First-principles data

- In3Al2As5 (Cm), +0.75% biaxial strain in the (001) plane: DFT-r2SCAN V/N 26.3 A^3/atom
- CuAlTe₂ (No. 156), at 2 GPa: DFT-PBEsol V/N 26.2 A^3/atom
- Ti2CN (P-3m1): DFT-PBE V/N 10.0 A^3/atom
- stannite Cu₂ZnGeTe₄, biaxially strained by +1% in the (001) plane: CHGNet 0.3.0 (machine-learned potential) V/N 28.1 A^3/atom
- MgZnO2 (R-3m), +1.5% biaxial strain in the (0001) plane: rigid-ion Morse (force field) V/N 9.5 A^3/atom
- SiCO₄ (No. 65), at 2 GPa: MACE-MPA-0+D3(BJ) (machine-learned potential) (remark: doubtful: it relaxed to a cell whose proportions differ from the given one's by over 8%) V/N 8.1 A^3/atom
- YScN₂ (No. 227): DFT-PBEsol V/N 12.7 A^3/atom
- Zn₄S₃Se (No. 156), uniaxial strain ε = +2% along [0001]: DFT (LDA) V/N 19.5 A^3/atom
- stannite Cu₂CdGeSe₄, biaxially strained by -1.5% in the (110) plane: DFT-r2SCAN V/N 22.7 A^3/atom
- LiBS₂ (No. 160): DFT-PBEsol V/N 14.8 A^3/atom
- Cd2HgSe3 (I-4m2): SevenNet-0 (machine-learned potential) V/N 30.3 A^3/atom
- GaB₃N₃P (No. 156): r2SCAN+D3(BJ) V/N 13.1 A^3/atom
- AgAl3 (P4/mmm): DFT-PBEsol V/N 16.3 A^3/atom
- Ba₃SrNb₂O₉ (No. 194): DFT-r2SCAN V/N 16.6 A^3/atom; vs measured: volume = 16.33 Å³/atom (diffraction)
- W₄Se₇Te (No. 156), biaxially strained by -3% in the (0001) plane: SevenNet-0+D3(BJ) (machine-learned potential) V/N 20.1 A^3/atom
- Tl2LiInCl6 (P4/mmm): DFT-PBEsol V/N 25.6 A^3/atom
- PbSnSTe (No. 160), biaxially strained by -1.2% in the (11-20) plane: PET-OMat-S (machine-learned potential) V/N 29.6 A^3/atom
- Ta₂CN (No. 187): SevenNet-0 (machine-learned potential) V/N 11.3 A^3/atom
- calcite-type ScBO₃, at 3 GPa: PET-OMat-S (machine-learned potential) V/N 10.1 A^3/atom; vs measured: ScBO3 (R-3c) at ambient pressure: volume = 9.93 Å³/atom (diffraction)
- RuIrO₄ (No. 65), biaxially strained by -2.4% in the (010) plane: DFT (LDA) V/N 9.8 A^3/atom
- AgPtCu₆ (No. 187): MACE-MPA-0 (machine-learned potential) V/N 13.2 A^3/atom
- spinel Co₃O₄: DFT-PBE (remark: doubtful) V/N 9.3 A^3/atom; vs measured: volume = 9.43 Å³/atom (301 K, diffraction)
- BaMnAsCl (Cm), +1.2% biaxial strain in the (001) plane: vdW-DF-C09 V/N 28.0 A^3/atom
- VRe₃ (No. 65): DFT-PBE V/N 14.5 A^3/atom
- Co₃GaN (No. 221): MACE-MPA-0 (machine-learned potential) V/N 10.5 A^3/atom
- Hf2Zr3N5 (R-3m), +2.4% uniaxial strain along [1-100]: PET-OMAD-S (machine-learned potential) V/N 11.7 A^3/atom
- Ga₄Al₄P₇Sb (No. 6): GFN1-xTB (tight binding) V/N 22.5 A^3/atom
- CdIn₂Se₂Te₂ (No. 42): DFT-PBE V/N 33.7 A^3/atom
- hexagonal ZnS: DFT-PBEsol V/N 19.3 A^3/atom; vs measured: volume = 19.81 Å³/atom (diffraction)
- Ge₅SiN₈ (No. 82): SevenNet-l3i5+D3(BJ) (machine-learned potential) V/N 11.1 A^3/atom
- PbSnSSe (P4/mmm): DFT-PBE V/N 27.6 A^3/atom
- Cu₃In₂GaSe₆ (No. 115), biaxially strained by -1% in the (001) plane: SevenNet-0 (machine-learned potential) V/N 24.3 A^3/atom